- layered perovskite NaYTiO₄ in Pbcm: HSE06 calculated min. direct gap 4.16 eV, calculated band-gap energy (incl. SOC) 4.16 eV
- Ba₃VO₆ in Cmc2₁: HSE06 calculated min. direct gap 1.15 eV
- Na₃SnF₇ in Imma: HSE06 calculated min. direct gap 6.98 eV
- ScHCl₂ in P6₃/mmc: HSE06 calculated min. direct gap 4.18 eV
- Zr₇GeMo₄O₁₆(PO₄)₈ in P1: HSE06 calculated min. direct gap 4.82 eV, calculated band-gap energy (incl. SOC) 4.80 eV, density 3.36 g/cm^3, energy relative to competing phases 11 meV per atom
- FeOCl-type ZrNBr: HSE06 calculated min. direct gap 2.88 eV
- orthorhombic YF₃: HSE06 calculated min. direct gap 10.26 eV
- In₂Te₅(II): HSE06 calculated min. direct gap 1.58 eV, calculated band-gap energy (incl. SOC) 1.30 eV
- Cs₃AcF₆ in P2₁/c: r2SCAN calculated min. direct gap 6.36 eV
- TbSeBr in Pmmn: HSE06 (remark: 4f levels left out) calculated min. direct gap 3.16 eV, calculated band-gap energy (incl. SOC) 3.01 eV
- BaSnS₂ in P2₁/c: HSE06 calculated min. direct gap 2.44 eV, calculated band-gap energy (incl. SOC) 2.31 eV; vs lab value: band gap 2.4 eV (monoclinic)
- GeIrSe in P2₁: HSE06 calculated min. direct gap 1.52 eV, calculated band-gap energy (incl. SOC) 1.26 eV
- ThSiO₄ in P2₁/c: HSE06 calculated min. direct gap 7.03 eV, calculated band-gap energy (incl. SOC) 6.93 eV
- Ba6BiP3 in P21/m: HSE06 calculated min. direct gap 0.95 eV, calculated band-gap energy (incl. SOC) 0.77 eV, density 4.59 g/cm^3, energy relative to competing phases 9 meV per atom
- Ca₂CdSb₂ in Pnma: HSE06 calculated min. direct gap 0.93 eV
- Ba₂H₃I in P-3m1: HSE06 calculated min. direct gap 3.55 eV, calculated band-gap energy (incl. SOC) 3.15 eV
- AgGaTe2 in I-42d: HSE06 calculated min. direct gap 1.19 eV, calculated band-gap energy (incl. SOC) 0.97 eV, density 5.82 g/cm^3, energy relative to competing phases -61 meV per atom; vs lab value: band gap 1.32 eV (chalcopyrite, 300 K), density 6.05 g/cm³ (chalcopyrite, X-ray)
- KMgCl3 in Pnma: HSE06 calculated min. direct gap 6.56 eV
- CdZn₂Te₂S in Cmc2₁: HSE06 calculated min. direct gap 2.21 eV
- ScInTe₃ in Cmc2₁: HSE06 calculated min. direct gap 1.21 eV, calculated band-gap energy (incl. SOC) 0.75 eV
- Ag2NiMnO4 in P2/c: r²SCAN+U calculated min. direct gap 1.29 eV
- rhombohedral Bi₂Se₃ in R-3m: HSE06 calculated min. direct gap 0.83 eV; vs lab value: band gap 0.3 eV (rhombohedral, single crystal)
- perovskite PrGaO₃: HSE06 (remark: 4f levels left out) calculated min. direct gap 5.56 eV
- SnV4O12 in C2: HSE06 calculated min. direct gap 4.34 eV
- BaZrN₂ in P4/nmm: r2SCAN calculated min. direct gap 1.47 eV; vs lab value: smallest direct gap 1.99 eV (298 K, diffuse reflectance)
- MgHgSn₂P₄ in I-4: HSE06 calculated min. direct gap 1.30 eV, calculated band-gap energy (incl. SOC) 1.27 eV
- NbSb₃O₈ in P1: HSE06 calculated min. direct gap 3.25 eV, calculated band-gap energy (incl. SOC) 3.24 eV, density 6.07 g/cm^3, energy relative to competing phases 3 meV per atom
- Rb₂PdP₂ in Cmcm: HSE06 calculated min. direct gap 2.02 eV, calculated band-gap energy (incl. SOC) 1.77 eV
- CdAlSbTe in Pca2₁: HSE06 calculated min. direct gap 1.91 eV, calculated band-gap energy (incl. SOC) 1.69 eV
- Sr₂Ca(PO₄)₂ in R-3m: HSE06 calculated min. direct gap 7.58 eV, calculated band-gap energy (incl. SOC) 7.41 eV
- RbBiTe₂ in R-3m: HSE06 calculated min. direct gap 1.80 eV, calculated band-gap energy (incl. SOC) 0.79 eV
- beta-CsPbIBr₂: HSE06 calculated min. direct gap 2.15 eV